Q: What does DFT (PBEsol) give for the (010) surface of Cd2ZnTe3 in Imm2 (20.2 Å film)?
A: The EA is 4.04 eV.

Q: What does LAK give for the (001) surface of CdSnO3 in Pnma (11.1 Å film)?
A: The EA is 5.79 eV.

Task: estimate the optB88-vdW result for an ultrathin sheet of PtS2 in P-3m1 (3 layers).
Answer: EA 5.20 eV

Q: What does PBE+D3(BJ) give for a sheet of Cd2In2O5 in P-3m1 (1 layer)?
A: The EA is 6.79 eV.

Task: estimate the DFT (PBEsol) result for the (001) facet of α-cristobalite GeO2 (5.5 Å film).
Answer: EA 6.04 eV

Q: What does revPBE give for the (11-20) facet of InGaAlAs3 in P3m1 (6.2 Å film)?
A: The EA is 4.35 eV.

Q: What does DFT (PBEsol) give for the (0001) facet of α-quartz SiO2 (12.7 Å film)?
A: The EA is 4.69 eV.
As measured, SiO2 (amorphous) has an electron affinity of 0.9 eV (300 K, approximate).

Q: What does PBE+D3(BJ) give for the (100) facet of Ga2AlAsSb2 in Imm2 (8.6 Å film)?
A: The EA is 4.14 eV.

Q: What does r2SCAN meta-GGA give for the (111) facet of Li2O in Fm-3m (13.4 Å film)?
A: The EA is 0.71 eV.

Task: estimate the DFT (PBEsol) result for the (11-20) surface of Hg5S3Se2 in R3m (6.4 Å film).
Answer: EA 4.58 eV

Task: estimate the DFT-LDA result for the (110) surface of NaAlAsI in Fmmm (5.9 Å film).
Answer: EA 3.91 eV

Task: estimate the WC result for the (11-20) facet of GaAlPSb in R3m (8.3 Å film).
Answer: EA 4.10 eV

Q: What does revPBE+D3(BJ) give for the (110) facet of 3C-AlN (6.2 Å film)?
A: The EA is 2.97 eV.
Measurements on AlN (wurtzite, P63mc) find an electron affinity of 1.9 eV (298 K).

Task: estimate the PW91 result for the (001) facet of SnS2 in Fd-3m (5.3 Å film).
Answer: EA 4.82 eV
In experiments on SnS2 (2H polytype, hexagonal layered, P-3m1), the electron affinity is 4.16 eV (single crystal, (001) face, 300 K, IPES and XPS secondary electron cut-off).

Task: estimate the DFT (PBEsol) result for the (11-20) facet of CsLuS2 in P6_3/mmc (7.9 Å film).
Answer: EA 1.72 eV

Task: estimate the HSE06@PBE result for the (100) surface of BaTeS2 in P-421m (14.4 Å film).
Answer: EA 3.74 eV